Calculated properties

SrPbF6 in R-3, shear strain of +6.75% between the [1-100] and [11-20] directions; DD-r²SCANH+SOC; calculated smallest direct gap: 10.20 eV
Ba2MgF6 in I4/mmm, (001) plane strained biaxially by +0.75%; HSE; calculated smallest direct gap: 9.119 eV
InAl3As2Sb2 in R3m; DFT-LDA; calculated smallest direct gap: 0.484 eV
TlZnInCl6 in P312; DD-r²SCANH; calculated smallest direct gap: 6.242 eV
CdZnSSe in P-4m2; WC; calculated smallest direct gap: 0.866 eV [measured: Cd0.5Zn0.5S0.5Se0.5 (wurtzite, P63mc): band gap = 2.45 eV (film, 300 K, optical transmission)]
CSi7 in I-42m; HSE; calculated smallest direct gap: 0.982 eV
GeSi7 in R3m; PBE0; calculated smallest direct gap: 2.683 eV
LiThNS in R-3m; HSEsol+SOC; calculated smallest direct gap: 2.809 eV
Pb4STe3 in C2/m, uniaxial strain ∥ [010]: +1.5%; HSE; calculated smallest direct gap: 1.131 eV
SnGeO4 in I-4m2, -0.8% biaxial strain in the (001) plane; GW (G0W0 from r²SCAN); calculated smallest direct gap: 4.242 eV
NaBaAgSnS4 in I-4; HSE; calculated smallest direct gap: 2.736 eV
Nb2O5 in C2/m, +1% uniaxial strain along [001]; MS-B86bl (remark: doubtful: it relaxed to a cell whose proportions differ from the given one's by over 8%); calculated smallest direct gap: 3.013 eV [measured: unstrained Nb2O5 (orthorhombic, Pbam): band gap = 3.5 eV]
KCaSb in P4/nmm; TASK; calculated smallest direct gap: 3.084 eV
AgMn2TlTe4 in I-42m; HISS; calculated smallest direct gap: 1.725 eV; hole mass (harmonic mean over directions): 0.346 m_e; shear modulus (Hill average): 13.80 GPa; Young's modulus (Hill average): 37.14 GPa; largest spin moment on one atom: 4.662 μB; Poisson's ratio (Hill average): 0.346
CsRb2Na3P2 in R-3m; vdW-DF3-opt2; calculated smallest direct gap: 0.369 eV
K2CdZrO4 in I-4; GW (G0W0 from HSE06); calculated smallest direct gap: 5.390 eV